At the DFT-r2SCAN level, tetragonal SnNbHf (I4mm, #107) shows a cell length a of 3.621 Å, a c-axis length of 9.297 Å, a volumetric mass density of 10.63 g/cm³ and an avg. NN distance r<sub>NN</sub> of 2.972 Å.
According to r²SCAN+D3(BJ), trigonal TiHf<sub>2</sub>Te<sub>6</sub> (P-3m1, #164) (-1% biaxial strain parallel to (0001)) has a cell length a of 3.870 Å, a c-axis length of 20.13 Å, a volumetric mass density of 7.444 g/cm³, an avg. NN distance r<sub>NN</sub> of 2.834 Å, a minimum distance from Te to its nearest neighbors of 2.781 Å and a largest Te–ligand distance in the first coordination shell of 2.861 Å.
At the DFT-r2SCAN level, monoclinic VSc<sub>2</sub>C<sub>2</sub> (C2/c, #15) shows a cell length a of 5.406 Å, a cell length b of 9.757 Å, a c-axis length of 5.384 Å, a volumetric mass density of 4.033 g/cm³, an avg. NN distance r<sub>NN</sub> of 2.094 Å and an angle between the a and c axes of the conventional cell of 107.0 °.
According to r²SCAN+D3(BJ), orthorhombic LaIBr<sub>2</sub> (Cmc2<sub>1</sub>, #36) (-1% uniaxial strain parallel to [100]) has a cell length a of 4.251 Å, a cell length b of 13.51 Å, a c-axis length of 9.628 Å, a volumetric mass density of 5.114 g/cm³, an avg. NN distance r<sub>NN</sub> of 3.070 Å and a minimum distance from I to its nearest neighbors of 3.286 Å.
According to DFT-r2SCAN, hexagonal Zr<sub>2</sub>Hf (P6/mmm, #191) (-1% biaxial strain parallel to (0001)) has a cell length a of 4.959 Å, a c-axis length of 3.139 Å, a volumetric mass density of 8.966 g/cm³, an avg. NN distance r<sub>NN</sub> of 2.955 Å, a minimum distance from Zr to its nearest neighbors of 2.863 Å and a largest Zr–ligand distance in the first coordination shell of 3.265 Å.
At the DFT-PBEsol level, LuRu (Pm-3m) shows a cell length a of 3.289 Å, a volumetric mass density of 12.89 g/cm³, an avg. NN distance r<sub>NN</sub> of 2.848 Å and a Lu–neighbour distance averaged over the 8 closest atoms of 2.848 Å. In the lab, it shows a = 3.329 Å (diffraction).
At the DFT-r2SCAN level, Cu2HgSnSTe3 (Cm) (at 4.5 GPa) shows a cell length a of 8.383 Å, a cell length b of 8.426 Å, a c-axis length of 7.187 Å, a volumetric mass density of 6.898 g/cm³, an avg. NN distance r<sub>NN</sub> of 2.413 Å and a minimum distance from Te to its nearest neighbors of 2.515 Å.
At the DFT-PBEsol level, NiAs-type IrSb (+1.2% uniaxial strain parallel to [1-100]) shows a cell length a of 4.046 Å, a c-axis length of 5.517 Å, a volumetric mass density of 13.47 g/cm³, an avg. NN distance r<sub>NN</sub> of 2.701 Å, a minimum distance from Ir to its nearest neighbors of 2.701 Å and a largest Ir–ligand distance in the first coordination shell of 2.758 Å. In the lab, unstrained IrSb (NiAs type, P63/mmc) shows a = 3.987, c = 5.521 Å.
At the DFT-r2SCAN level, orthorhombic RuNb<sub>2</sub> (Fmmm, #69) shows a cell length a of 4.528 Å, a cell length b of 4.529 Å, a volumetric mass density of 9.600 g/cm³, an avg. NN distance r<sub>NN</sub> of 2.761 Å and a Nb–neighbour distance averaged over the 14 closest atoms of 2.968 Å.
According to DFT-r2SCAN, tetragonal In<sub>2</sub>ZnLaMg (I4mm, #107) has a cell length a of 4.531 Å, a c-axis length of 11.86 Å, a volumetric mass density of 6.250 g/cm³ and an avg. NN distance r<sub>NN</sub> of 2.813 Å.
At the DFT-r2SCAN level, tetragonal cobalt distannide (I4/mcm, #140) shows a cell length a of 6.311 Å, a c-axis length of 5.427 Å, a volumetric mass density of 9.107 g/cm³, an avg. NN distance r<sub>NN</sub> of 2.714 Å and a Sn–neighbour distance averaged over the 15 closest atoms of 3.138 Å. In the lab, it shows a = 6.361, c = 5.45 Å (tetragonal).
At the DFT-r2SCAN level, tetragonal AuPt<sub>5</sub> (P4/mmm, #123) (5 GPa) shows a cell length a of 2.792 Å, a c-axis length of 11.81 Å, a volumetric mass density of 21.15 g/cm³, an avg. NN distance r<sub>NN</sub> of 2.763 Å, a minimum distance from Pt to its nearest neighbors of 2.754 Å and a largest Pt–ligand distance in the first coordination shell of 2.849 Å.
At the DFT-r2SCAN level, tetragonal GaNi<sub>2</sub>Co (P4/mmm, #123) shows a cell length a of 3.609 Å, a c-axis length of 3.478 Å, a volumetric mass density of 9.017 g/cm³, an avg. NN distance r<sub>NN</sub> of 2.506 Å, a minimum distance from Ni to its nearest neighbors of 2.506 Å and a largest Ni–ligand distance in the first coordination shell of 2.552 Å.
At the DFT-r2SCAN level, rhombohedral Al<sub>3</sub>ZnSc<sub>2</sub> (R-3m, #166) shows a cell length a of 5.339 Å, a c-axis length of 12.81 Å, a volumetric mass density of 3.723 g/cm³, an avg. NN distance r<sub>NN</sub> of 2.784 Å, a minimum distance from Sc to its nearest neighbors of 3.087 Å and a largest Sc–ligand distance in the first coordination shell of 3.266 Å.
According to r²SCAN+D3(BJ), rhombohedral SnCuS<sub>3</sub> (R-3, #148) (-1.5% uniaxial strain parallel to [0001]) has a cell length a of 6.233 Å, a c-axis length of 18.27 Å, a volumetric mass density of 4.513 g/cm³, an avg. NN distance r<sub>NN</sub> of 2.257 Å, a minimum distance from Sn to its nearest neighbors of 2.557 Å and a largest Sn–ligand distance in the first coordination shell of 2.562 Å.
At the DFT-PBEsol level, HfNi2Ga (Immm) shows a cell length a of 4.249 Å, a cell length b of 4.245 Å, a c-axis length of 5.994 Å, a volumetric mass density of 11.23 g/cm³, an avg. NN distance r<sub>NN</sub> of 2.597 Å and a Hf–neighbour distance averaged over the 8 closest atoms of 2.599 Å.